Computed values

With DFT-PBE, we obtain for the (010) surface plane of orthorhombic LaPt2GeSi [Pmm2] (film 15.1 angstroms in thickness) a work function of 3.8 eV.

Calculations on the (0001) surface plane of rhombohedral ordered Sn0.5Ge0.5 [R-3m] (21.5 Å film with H-terminated surfaces) with DFT-r2SCAN yield a work function of 4.6 eV.

Calculations on a 2D sheet of 2H graphite (C) (4-layer) with DFT (LDA) yield a work function of 4.5 eV. Measurements on C (P63/mmc) find a work function of 4.8 eV (film, 7 layers, Kelvin probe force microscopy in ultra-high vacuum).

With DFT (LDA), we obtain for the (001) surface plane of monoclinic Si2C3 [C2/m] (film 4.2 angstroms in thickness) a work function of 5.2 eV.

Calculations on a (100)-oriented film of MnP (thickness of about 8 Å, with substitution of the outermost P by As) with DFT-PBEsol yield a work function of 4.7 eV.

Calculations on a 2D sheet of monoclinic BiTaSe4 [P2/m] (1-layer slab) with PBE+D3(BJ) yield a work function of 5.4 eV.

With RPBE, we obtain for a (100)-oriented film of Fe2Co5 (~8 Å thick ({310} of the parent cubic lattice), outermost Fe replaced by Ti) (remark: doubtful) a work function of 3.3 eV.

Calculations on the (010) surface plane of TiSi2-type TiGe2 (film 10.7 angstroms in thickness) with DFT-r2SCAN yield a work function of 4.7 eV.